DFT results

| Crystal | Space group | Case | Theory | Remark | Highest optical phonon frequency at Γ [1/cm] | lab value |
|---|---|---|---|---|---|---|
| BaSbCl | Cc, monoclinic | ε_[010] = +1.5%, uniaxial | DFT-PBEsol | without LO-TO splitting | 159 | - |
| Na3NbO8 | I-42m, tetragonal | - | SevenNet-l3i5 (machine-learned potential) | without LO-TO splitting | 938 | - |
| YAl2InN4 | Cmmm, orthorhombic | - | PET-MAD-S 1.6 (machine-learned potential) | without LO-TO splitting | 749 | - |
| Ta2AuLi | Pmmm | - | MACE-MPA-0 (machine-learned potential) | without LO-TO splitting | 413 | - |
| ScCuOTe | Pmm2, orthorhombic | - | MACE-MPA-0 (machine-learned potential) | doubtful: it relaxed to a cell whose proportions differ from the given one's by over 8%; without LO-TO splitting | 419 | - |
| Fe3CoB4 | Pm, monoclinic | - | PET-OMat-S (machine-learned potential) | without LO-TO splitting | 745 | - |
| Rb5PBr2 | P4/mmm, tetragonal | - | PET-MAD-S 1.6+D3(BJ) (machine-learned potential) | without LO-TO splitting | 143 | - |
| Ba2F2ClI | P4mm, tetragonal | ε_[110] = +0.5%, uniaxial | DFT-PBEsol | without LO-TO splitting | 274 | - |
| zinc-blende Si0.5Ge0.5 | F-43m, cubic | - | DFT-PBE | without LO-TO splitting | 401 | Si0.5Ge0.5 (diamond-type random alloy, Fd-3m): highest zone-centre phonon = 490 cm⁻¹ (film, 300 K, Raman scattering) |
| rutile magnesium fluoride | - | - | RPBE | without LO-TO splitting | 471 | highest zone-centre phonon = 511.2 cm⁻¹ (rutile, single crystal, 300 K, Raman spectroscopy) |
| α-cobalt | P63/mmc, hexagonal | biaxial ε_∥ = -1.2%, (0001) plane | MEAM (force field) | without LO-TO splitting | 269 | - |
| titanium orthosilicate (TiSiO4) | Cmmm, orthorhombic | biaxial ε_∥ = +2%, (001) plane | rigid-ion Morse (force field) | without LO-TO splitting | 923 | - |
| AsBN2 | R3m, rhombohedral | - | DFT (LDA) | without LO-TO splitting | 1029 | - |
| ScV2N2I | P-6m2, hexagonal | - | PET-OMat-S (machine-learned potential) | without LO-TO splitting | 493 | - |
| rock-salt lanthanum phosphide | - | biaxial ε_∥ = -1.2%, (001) plane | RPBE | without LO-TO splitting | 166 | - |
| KNaO8I2 | R-3m, rhombohedral | - | DFT-PBEsol | without LO-TO splitting | 843 | - |
| ordered Ga0.5Al0.5Sb | P3m1, trigonal | - | PET-MAD-S 1.6 (machine-learned potential) | without LO-TO splitting | 320 | - |
| Mg2SnSiN4 | I-4, tetragonal | - | PET-OMAD-S (machine-learned potential) | without LO-TO splitting | 757 | - |
| double perovskite Ba2CaMoO6 | - | - | SevenNet-0 (machine-learned potential) | without LO-TO splitting | 776 | highest zone-centre phonon = 802 cm⁻¹ (powder, Raman) |
| Nb2S5 | I4/mmm, tetragonal | - | DFT-PBE | without LO-TO splitting | 501 | - |
| hafnium monoxide (HfO) | Fm-3m, cubic | - | MACE-MPA-0 (machine-learned potential) | without LO-TO splitting | 332 | - |
| PdFe | P4/mmm, tetragonal | lattice parameters set to NiFe values | CHGNet 0.3.0 (machine-learned potential) | without LO-TO splitting | 354 | - |
| NbMoN2 | P-3m1, trigonal | - | PET-MAD-S 1.6 (machine-learned potential) | without LO-TO splitting | 561 | - |
| BaSrHfSnO6 | Pmmm, orthorhombic | - | SevenNet-0 (machine-learned potential) | without LO-TO splitting | 741 | - |